First-principles data

1. GeIrO4 (space group Cmmm, orthorhombic): Meep, on r2SCAN contrast for dense lines and spaces on the mask 99.9 %, mask-induced best-focus difference between two pitches 13.2 nm
2. monoclinic copper germanium sulfide: r2SCAN+rVV10 maximum acousto-optic figure of merit M_2 for longitudinal waves 525.15 10⁻¹⁵ s³/kg, highest value of the Brillouin figure n⁷p²/(ρv) 8515.8 10⁻⁹ m² s/kg, pressure derivative of the average refractive index (dn/dP) -34.27 10⁻³ per GPa, max. stress optical coefficient (SOC) 77.4 per TPa
3. BiGaO3 (010) surface (space group Pcca, orthorhombic): r²SCAN ionization potential (IP) 4.89 eV
4. LiY4Mg3 (space group R-3m): r2SCAN, from the Fermi surface average Drude plasma frequency 3.04 eV
5. In2SiO5 (space group C2/c, monoclinic): HSE net spin moment 0.00 μ_B/atom
6. La12Ni6Zn (space group Im-3, cubic): anisotropic Eliashberg theory in r2SCAN r2SCAN superconducting critical temperature from the anisotropic Eliashberg equations with any spin–orbit coupling (SOC) correction applied 4.6 K
7. Y3Ge7 (space group Cmmm, orthorhombic): r²SCAN net spin moment 0.00 μ_B/atom
8. CuMg2InSe4 (space group Cm, monoclinic): Boltzmann equation in r2SCAN wave-like tunneling fraction of the lattice thermal conductivity at 300 K from the Boltzmann transport equation with r2SCAN 2.63 %, anisotropy factor κ_lat(max)/κ_lat(min) at T = 300 K from the BTE with the r2SCAN meta-GGA 1.38, lowest directional κ_L at 300 K (r2SCAN, phonon BTE) 3.20 W/(m·K), average frequency-normalised phonon linewidth at 300 K (Boltzmann transport, r2SCAN) 2.47 %, mean phonon thermal conductivity at 300 K calculated with the r2SCAN functional 3.8 W/(m·K)
9. HfCu (space group P4/nmm): rev-vdW-DF2 average volume per atom 16.7 Å^3/atom
10. Ca2YIr4Ge4 (110) surface (space group I-42m, tetragonal): r²SCAN surface energy 1.42 J/m2
11. L12 AgAu3 (space group Pm-3m): r²SCAN current spin polarization P (majority minus minority) 0.00 %, minimum plasma frequency over all directions 8.53 eV, plasma frequency maximized over polarization directions 8.53 eV, bulk resistivity times mean free path, ρ_0λ 9.6 10⁻¹⁶ Ω m², best-axis resistivity scaling figure of merit ρ_0 × λ 9.6 10⁻¹⁶ Ω m², resistivity–mean free path product along the least favorable axis 9.6 10⁻¹⁶ Ω m²
12. PrY3S6 (space group P21/m): r2SCAN+rVV10 lattice thermal conductivity κ_a at 300 K from r2SCAN BTE calculations 2.87 W/(m·K), κ_lat,b (300 K, BTE, r2SCAN) 5.32 W/(m·K), c-axis lattice thermal conductivity at 300 K from the Boltzmann transport equation with r2SCAN 3.70 W/(m·K), phonon mean free path at 50% cumulative lattice thermal conductivity at 300 K (BTE, r2SCAN) 39.6 nm, mean κ_lat at 300 K with no phonon–isotope scattering (r2SCAN phonon BTE) 3.98 W/(m·K), Γ_4ph/Γ_total of heat-carrying phonons at 300 K (r2SCAN, BTE) 3.7 %
13. stannite copper zinc silicon sulfide (space group I-42m, tetragonal): r²SCAN (remark: without LO-TO splitting) top zone-centre optical mode 504 1/cm
14. barium tellurate (space group P21/c, monoclinic), spin polarisation off: r²SCAN calculated density 5.38 g cm⁻³, crystal binding energy relative to isolated atoms 4.56 eV per atom
15. BaZnSb2 (space group Pnma, orthorhombic): HSE06, intrinsic part, bands filled at 300 K intrinsic spin Hall conductivity calculated with HSE06 64 ħ/e S/cm, σ_SH (HSE06, spin ∥ spin current) 57 ħ/e S/cm
16. orthorhombic SRO (111) surface: r²SCAN surface energy 1.42 J/m2
17. Ti2MnB2 (space group P4/mbm): r2SCAN+DMFT at 600 K with a fixed double counting, paramagnetic, from the conductivity under 0.5 eV ħω_p (DMFT, σ(ω) integrated from 0 to 0.5 eV) 3.68 eV
18. CsCl-type LuZn: r²SCAN calculated density 9.63 g cm⁻³, energy above the convex hull of competing phases -66 meV atom⁻¹, crystal binding energy relative to isolated atoms 3.28 eV per atom, electronic density of states at the Fermi level N(E_F) 0.626 per eV per atom
19. TiCrC2 (space group P63/mmc, hexagonal): r²SCAN G-modulus 191 GPa, Young's modulus 459 GPa
20. PbTi2O6 (space group C2/m, monoclinic): HSE calculated direct band gap 2.70 eV, calculated density 6.18 g cm⁻³, energy above the convex hull of competing phases 33 meV atom⁻¹
21. NbRhSb (space group Pnma), (210) surface: r²SCAN surface energy 1.31 J/m2
22. SiAs2 (space group Pnma): r2SCAN+D4 ΔE_f -0.11 eV per atom; vs observed: SiAs2 (Pbam): formation enthalpy -11.1 kJ/mol (298 K, direct synthesis drop calorimetry)
23. ordered ZnSe0.25S0.75 (space group R3m, rhombohedral): r2SCAN+rVV10 calculated bandgap energy 2.14 eV
24. Pd4AuIn3 (space group P4/mmm, tetragonal): r2SCAN+rVV10 a-axis plasma energy ħω_p 6.79 eV, plasma frequency ω_p along b 6.79 eV, plasma frequency for light polarized along c 6.36 eV, plasma frequency maximized over polarization directions 6.79 eV